Compound	Symmetry	Theory	Calculated energy gap [eV]	experimental value
CaSnF6	R-3, No. 148	HSE06	7.88	-
Lu4MgAl6O16	C2/m, No. 12	DD-r2SCANH with spin-orbit coupling	7.28	-
lanthanum strontium aluminate	C2/m, No. 12	HSE06	4.73	-
CaIrGe2	Cmcm, No. 63	rev-vdW-DF2	0.00	-
K4Zn5W6O25	R3, No. 146	r2SCAN	3.97	-
tetragonal BIT	-	HSE06	2.78	Bi4Ti3O12 (orthorhombic layered perovskite (Aurivillius), Aea2): band gap = 3.33 eV (powder, UV-vis diffuse reflectance spectroscopy)
LiNi7Mo8O32	Pm	r2SCAN	0.43	-
CaSnSe2	I41/amd, No. 141	HSE06	0.53	-